Calculated properties

monoclinic ordered Sc₃Sn₀.₅Ge₀.₅S₂ (space group #12), -1% uniaxial deformation along [010] by r²SCAN => density of states within about 0.4 eV of the Fermi energy 0.503 states/eV per atom, strain energy Es 0.637 meV per atom, uniaxial stress (tension positive) -1.054 GPa
Sr9Cd4Bi9 (space group Pbam), +1% biaxial strain in the (010) plane by r2SCAN+D3(BJ) => density of states within about 0.4 eV of the Fermi energy 0.272 states/eV per atom, strain energy Es 1.407 meV per atom, avg. in-plane stress (+ = tension) 0.629 GPa
tetragonal RbPbTe₂ (space group #140) by r²SCAN => mean atomic volume 38.5 A^3/atom
hexagonal Mn₄AgC₂As (space group #187) by GGA-PBEsol (remark: without LO-TO splitting) => highest Γ-point phonon frequency 640 cm⁻¹
tetragonal ordered Hf₀.₅Zr₀.₅TiAs (space group #107) by r²SCAN => density of states within about 0.4 eV of the Fermi energy 0.536 states/eV per atom
trigonal Ga₆N₂P₃As (space group #156), [11̄00], [0001] shear strain component = +1.5% by GGA-PBEsol => strain energy Es 0.563 meV per atom, shear stress τ 0.685 GPa
monoclinic Cr₄Mo₃ (space group #12) by PET-OMat-S (machine-learned potential) => E_form 0.09 eV/atom
orthorhombic Cs₂AuSb (space group #63) by r²SCAN => bulk modulus B0 14 GPa
rhombohedral Mn₂O₃ (space group #148) by GGA-PBEsol => density of states within about 0.2 eV of the Fermi energy 0.615 states/eV per atom, maximum atom-resolved spin moment 2.386 μB; vs experimental value: Mn2O3 (Pbca): ordered moment = 4.2 μB (for Mn, 2 K, neutron powder diffraction)
PbS2 (space group P21/c) by HSE => computed lowest direct bandgap 1.791 eV
tetragonal Ta₃Ir₂ (space group #123) by PET-OMAD-S (machine-learned potential) => elastic stiffness constant C44 86.43 GPa, Poisson's ratio (Voigt–Reuss–Hill average) 0.372, vL (polycrystal) 4.220 km/s, shear sound speed (polycrystalline) 1.905 km/s, Debye temperature (elastic) 253.1 K
wurtzite CdSe, -1.2% uniaxial deformation along [11̄00] by mBJ => directionally averaged hole effective mass (harmonic mean) 0.493 m0; vs experimental value: unstrained CdSe (P63mc): hole mass = 0.6 m_e (density-of-states)
Zn5MnPt6 (space group Immm) by HSE12 (remark: not the ground state) => density of states within about 0.4 eV of the Fermi energy 0.171 states/eV per atom, spin polarization ratio near the Fermi energy -2.64 %, maximum atom-resolved spin moment 4.447 μB
Ti8Ir3Cu5 (space group P4mm), on the lattice of Ti8Co3Cu5 by HSE => density of states within about 0.4 eV of the Fermi energy 0.543 states/eV per atom
tetragonal CsHBr₂ (space group #140), [110], [001] shear strain component = +0.75% by HSE => computed lowest direct bandgap 5.658 eV, strain energy Es -0.487 meV per atom, shear stress τ 0.038 GPa
cubic Na₄HF₃ (space group #221) by MN12-L => computed lowest direct bandgap 5.377 eV